formula & symmetry & theory & result & observed \\
\hline
K$_{2}$CoO$_{3}$ & Cmcm & r2SCAN+U & maximum spin polarization of the current over all directions 0.0 %; maximum altermagnetic splitting ΔE$_{max}$ 0.00 eV; average altermagnetic spin splitting 0.000 eV & - \\
Sr$_{2}$Be$_{3}$O$_{5}$ & P321 & DFT (r2SCAN) & computed bandgap 3.81 eV & - \\
Na$_{4}$Fe$_{3}$O$_{8}$ & R$\bar{3}$m & r2SCAN+U & calculated density 3.99 g/cm^3; energy above the convex hull of competing phases 141 meV per atom & - \\
CsKTe$_{3}$ & Cmc2$_{1}$ & r2SCAN+rVV10 & computed bandgap 0.63 eV & - \\
LaPO4 & P6422 & DFT (PBE) & average volume per atom 16.6 Å³/atom & LaPO4 (P21/c): volume = 12.79 Å³/atom (diffraction) \\
BaGdLuO4 & Cmcm & DFT (r2SCAN) & computed direct gap E$_{g}$^dir 3.51 eV & - \\
lutetium oxide chloride (LuOCl) & P4/nmm & DFT (r2SCAN) & average volume per atom 17.3 Å³/atom & - \\
thallous chloride (TlCl) & P6$_{3}$/mmc & hybrid DFT (HSE06) & computed bandgap 3.03 eV & TlCl (cubic, Pm-3m): band gap = 3.2 eV \\
K$_{2}$NiPtF$_{6}$ & P4/m & r2SCAN+U & formation energy -2.22 eV per atom & - \\
LiFeSi2O6 & C2/c & hybrid DFT (HSE06) & computed direct gap E$_{g}$^dir 4.17 eV; calculated density 3.40 g/cm^3 & - \\
FeO2 & I-42d & hybrid DFT (HSE06) & formation energy -1.00 eV per atom & - \\
T′-Nd2CuO4 & I4/mmm & r2SCAN+rVV10 & average volume per atom 13.5 Å³/atom & volume = 13.45 Å³/atom (20 K, diffraction) \\
MnPtF6 & R-3 & r2SCAN+U & formation energy -2.13 eV per atom & - \\
TiGa3 & P63/mmc & DFT (r2SCAN) & magnetic moment 0.00 μB per atom & - \\
Y4AsP2 & P2/m & DFT (PBE) & formation energy -1.38 eV per atom & - \\
La$_{2}$WMoN$_{6}$ & R3 & r2SCAN+rVV10 & magnetic moment 0.00 μB per atom & - \\
Co6NiRhH2 & Fm-3m & DFT (r2SCAN) & maximum local magnetic moment 1.72 μ_B; volume magnetization μ$_{0M}$ 1.49 T; modulus of the electron spin polarization P(E$_{F}$) 71 %; energy of the lowest non-ferromagnetic order relative to the ferromagnetic state 76 meV per magnetic atom & - \\
NaCrCl$_{3}$ & P2$_{1}$/c & r2SCAN+rVV10 & average volume per atom 21.0 Å³/atom & - \\
CoMnO2 & Pna21 & r2SCAN+U+rVV10 & calculated density 4.85 g/cm^3; energy above the convex hull of competing phases 40 meV per atom & - \\
Cs$_{3}$NiSiO$_{5}$ & P2$_{1}$ & r2SCAN+U & calculated density 4.09 g/cm^3 & - \\
Pd$_{2}$SBr$_{2}$ & I4$_{1}$/amd & r2SCAN+rVV10 & formation energy -0.37 eV per atom & - \\
K$_{2}$NiMnCl$_{6}$ & P2$_{1}$/c & r2SCAN+U+rVV10 & average volume per atom 23.0 Å³/atom & - \\
Tm$_{3}$Pt$_{4}$Al$_{4}$ & Immm & DFT (PBE) & formation energy -1.13 eV per atom & - \\
HgC$_{2}$H$_{6}$ & P2$_{1}$/c & r2SCAN+D4 & calculated density 3.90 g/cm^3; energy above the convex hull of competing phases 175 meV per atom & - \\
AgAu$_{2}$I$_{3}$ & Cmc2$_{1}$ & r2SCAN+rVV10 & incompressibility 12 GPa & - \\
K$_{4}$Fe(CN)$_{5}$ & Cm & DFT (r2SCAN) & calculated density 1.86 g/cm^3; energy above the convex hull of competing phases 235 meV per atom; E$_{coh}$ per atom 4.85 eV per atom & - \\
inverse spinel copper(II) ferrite & Imma & r2SCAN+rVV10 & formation energy -1.32 eV per atom & CuFe2O4 (phase not stated): formation enthalpy = -231.35 kcal/mol (298 K) \\
LiCr$_{2}$F$_{6}$ & P4$_{2}$nm & DFT (r2SCAN) & maximum local magnetic moment 3.04 μ_B; volume magnetization μ$_{0M}$ 0.81 T; energy of the lowest non-ferromagnetic order relative to the ferromagnetic state 5 meV per magnetic atom & - \\
GdBiAl$_{2}$O$_{6}$ & R3 & DFT (r2SCAN) & modulus of elasticity in shear 110 GPa; Young's modulus 272 GPa & - \\
AgCo$_{2}$SeCl$_{3}$ & R$\bar{3}$m & DFT (r2SCAN) & formation energy -0.62 eV per atom & - \\
Li2BeSiS4 & I-4 & DFT (r2SCAN) & average volume per atom 17.8 Å³/atom & - \\
Cs$_{2}$CaCeI$_{6}$ & Fm$\bar{3}$m & r2SCAN+U & computed bandgap 0.00 eV & - \\